formula; symmetry; case; method; remark; result; expt.
1T-HfSe2; P-3m1; -; HSE06; -; computed energy band gap 1.1 eV; band gap = 1.1 eV
gallium monoselenide; -; two-dimensional structure, uniaxially strained by +1% along a shortest lattice vector, transverse dimensions unchanged; PBE; without LO-TO splitting; top zone-centre optical mode 292 cm^-1; -